We ran AM05 on the bismuth sulfide Bi2S3 [R-3c] and found that its volume per atom is 27.5 Å³ per atom. As measured, Bi2S3 (Pnma) has a volume of 24.91 Å³/atom (diffraction).
We ran r²SCAN on gudmundite (FeSbS) and found that its lowest Γ-point phonon frequency excluding acoustic modes (imaginary reported as negative) is 109.6 cm-1, its Tr(κL)/3 at room temperature is 16.49 W/(m K) and its κl,avg (300 K, no isotope scattering) is 16.73 W/(m K).
We ran BEEF-vdW on BaRhSnGe2 [I4mm] and found that its N(E) within ~0.2 eV of EF is 0.390 states/eV per atom.
When Ba4N2BrI [R-3m] is calculated with r2SCANh, the volume per atom is 30.5 Å³ per atom.
We ran GGA-PBEsol on Li4Sr3SnGeN6 [Cm] and found that its bulk modulus B0 is 82 GPa.
When In4NSb2As [Cm] is calculated with GGA-PBEsol, the ΔHf is 0.06 eV per atom.
When TiPt2S3Se3 [Cm] (-2.25% biaxial strain in the (001) plane) is calculated with HSE06+D3(BJ), the calculated lowest direct bandgap is 1.144 eV.
When SnGe3Si6 [Imm2] (+3% (100) biaxial strain, out-of-plane dimension fixed) is calculated with r²SCAN, the mean nearest-neighbor separation is 2.453 Å, the minimum distance from Ge to its nearest neighbors is 2.439 Å and the d_max from Ge to its first coordination shell is 2.639 Å.
We ran GGA-PBEsol on AlInN2 [P-4m2] (+3% uniaxial strain along [100], other dimensions held) and found that its lowest Γ-point phonon frequency excluding acoustic modes (imaginary reported as negative) is 200.3 cm-1.
When corundum-type Ti2O3 [R-3c] is calculated with r2SCAN+rVV10, the N(E) within ~0.4 eV of EF is 0.534 states/eV per atom.
We ran r²SCAN on pyrite-type MgO2 ([001] axis strained uniaxially by +1.5%) and found that its E(ε) − E(0) is 1.479 meV per atom and its uniaxial stress σ (positive in tension) is 3.316 GPa.
When Cu2CdGeS2Te2 [C2] is calculated with r²SCAN, the hole effective mass (harmonic mean over directions) is 0.213 m_e.
When the Ag-Au compound Ag9Au [P4/mmm] is calculated with LDA (remark: doubtful), the N(E) within ~0.2 eV of EF is 0.243 states/eV per atom.
When the scandium zinc tin nitride Sc2ZnSnN4 [Pm] is calculated with GGA-PBEsol (remark: doubtful), the mean high-frequency relative permittivity is 7.203 and the orientationally averaged refractive index in the long-wavelength limit is 2.684.
We ran r²SCAN on Na4BeAs2 [R-3m] and found that its volume per atom is 25.0 Å³ per atom.
When Rb2AsOF5 [I4mm] is calculated with vdW-DF2 (remark: without LO-TO splitting), the ω_max(Γ) is 782 cm-1.
We ran GGA-PBEsol on the lithium oxide Li2O [Fm-3m] (+4.5% strain along [001], no Poisson relaxation) and found that its E(ε) − E(0) is 10.16 meV per atom and its uniaxial stress σ (positive in tension) is 8.865 GPa.
We ran PET-OMat-S (machine-learned potential) on Ti3SeS [Cmcm] (on the lattice of Zr3SeS) (remark: without LO-TO splitting) and found that its ω_max(Γ) is 363 cm-1.
When Ge2SnN4 [R3m] is calculated with r²SCAN (remark: without LO-TO splitting), the ω_max(Γ) is 871 cm-1.
When AlSe2 [C2/m] is calculated with r2SCAN+D3(BJ), the maximum zone-centre phonon frequency ω_max of the modelled cell is 393.9 cm-1.
We ran MS1 on BaPtSeO6 [P312] and found that its ΔHf is -1.33 eV per atom.
We ran GGA-PBEsol on Ba2AgAs [R-3m] and found that its bulk modulus B0 is 23 GPa.
We ran r2SCAN+D3(BJ) on ZrTe2S [P2_1/m] (in the TiTe2S lattice) (remark: without LO-TO splitting) and found that its ω_max(Γ) is 328 cm-1.
We ran LDA on Mg2SeTe [P3m1] and found that its volume per atom is 28.6 Å³ per atom.